DFT results

r2SCAN predicts that orthorhombic W2VSi2Ge (space group Cmmm) has an enthalpy of formation of 0.18 eV/atom.
r2SCAN gives CsNaLi2Sn2S4 (space group Cm) an enthalpy of formation of -1.05 eV/atom.
r2SCAN predicts that monoclinic ordered Ba2ZnSb0.5As0.5Bi (space group Cm) (remark: doubtful: the gap is so narrow that the bands may be inverted) has an electron effective mass m* of 0.68 m₀.
PET-MAD-S 1.6 (machine-learned potential) gives hexagonal SrPt3Sn2 (space group P6/mmm) a compression modulus of 118 GPa.
HISS gives ilmenite TiFeO3 (space group R-3) a V/N of 10.4 Å3/atom. In experiments on TiFeO3 (R-3), the volume is 10.53 Å³/atom (diffraction).
r2SCAN+rVV10 predicts that trigonal LaMnAsO6 (space group P312) has a calculated bandgap energy of 2.30 eV.
SCAN+rVV10 gives trigonal ordered ZrS0.75Se0.5Te0.75 (space group P3m1) an enthalpy of formation of -1.25 eV/atom.
MN12-L gives monoclinic LaBiO2Se (space group P21/m) (+1.5% axial strain in the [001] direction) a calculated bandgap energy of 2.33 eV.
MACE-MPA-0 (machine-learned potential) predicts that trigonal InAlBAs3 (space group P3m1) has a lowest zone-center optical phonon frequency (negative if imaginary) of 46.87 cm⁻¹.
r2SCAN+SOC gives monoclinic Ir5RhSi4 (space group C2/m) (remark: doubtful: it includes the strain energy of another functional's geometry) an enthalpy of formation of -0.68 eV/atom.
r2SCAN gives SnSi7 (space group P-4m2) (+1% biaxial strain in the (001) plane, other dimensions held) a mean nearest-neighbour distance of 2.411 Å, a minimum distance from Sn to its nearest neighbors of 2.557 Å and a maximum distance from Sn to its first-shell neighbors of 2.557 Å.
r2SCAN gives tetragonal Cs4RbCuO2Te (space group P4/mmm) a lowest zone-center optical phonon frequency (negative if imaginary) of 28.97 cm⁻¹.
PBEsol gives orthorhombic ordered RbCuS0.5Se0.5 (space group Amm2) a lowest zone-center optical phonon frequency (negative if imaginary) of 30.80 cm⁻¹, a mean clamped-ion dielectric constant of 4.543 and a long-wavelength refractive index n_∞ averaged over polarisation directions of 2.131.
PBEsol predicts that triclinic NaSe (space group P-1) has a theoretical density of 3.119 g/cc, a mean nearest-neighbour distance of 2.686 Å, a cell length a of 4.870 Å, a length of lattice vector b of 4.974 Å, a unit-cell edge length c of 5.428 Å and an average nearest-neighbor distance at the 5-coordinate Na site of 2.951 Å. In experiments on NaSe (Li2O2 type, P63/mmc), the density is 3.35 g/cm³.
rVV10 predicts that rhombohedral Ge3Te4 (space group R-3m) has a compression modulus of 33 GPa.
PBEsol predicts that trigonal Pd2AgS3 (space group P-3m1) has a V/N of 17.6 Å3/atom.
PBEsol predicts that tetragonal ZnAl6SiN8 (space group P-42m) has a compression modulus of 201 GPa.
HSE06 gives orthorhombic YGe3 (space group Cmcm) (-1% axial strain in the [010] direction) a calculated bandgap energy of 0.00 eV.
MACE-MPA-0 (machine-learned potential) gives tetragonal CuHfP2 (space group P4/nmm) a Voigt–Reuss–Hill shear modulus of 63.03 GPa, a Young's modulus (Voigt–Reuss–Hill average) of 161.8 GPa, a C11 of 210.7 GPa, a C12 of 104.8 GPa, a C13 of 73.95 GPa and a C33 of 198.1 GPa.
r2SCAN gives orthorhombic ordered In0.4Ga0.6P0.4As0.6 (space group Imm2) (+2% (001) biaxial strain) (remark: without LO-TO splitting) a highest optical phonon frequency at Γ of 337 cm⁻¹.
PBEsol+U predicts that trigonal CdZn5S3Se3 (space group P3m1) has a calculated bandgap energy of 1.43 eV.
r2SCAN predicts that tetragonal Fr2NbSeCl5 (space group I4mm) (+3% [001] uniaxial strain, lateral dimensions fixed) has an ε_s of 6.6.
r2SCAN predicts that L21 ScCo2Sn has a lowest zone-center optical phonon frequency (negative if imaginary) of 184.3 cm⁻¹.
r2SCAN+SOC gives cubic Li2PtSn (space group F-43m) a density of states within about 0.2 eV of the Fermi energy of 0.322 states/eV per atom, an average band velocity magnitude at E_F of 9.500 10⁵ m/s, a direction-averaged Drude plasma frequency of 7.114 eV and a product of resistivity and electron mean free path, averaged over directions of 9.559 10⁻¹⁶ Ω m².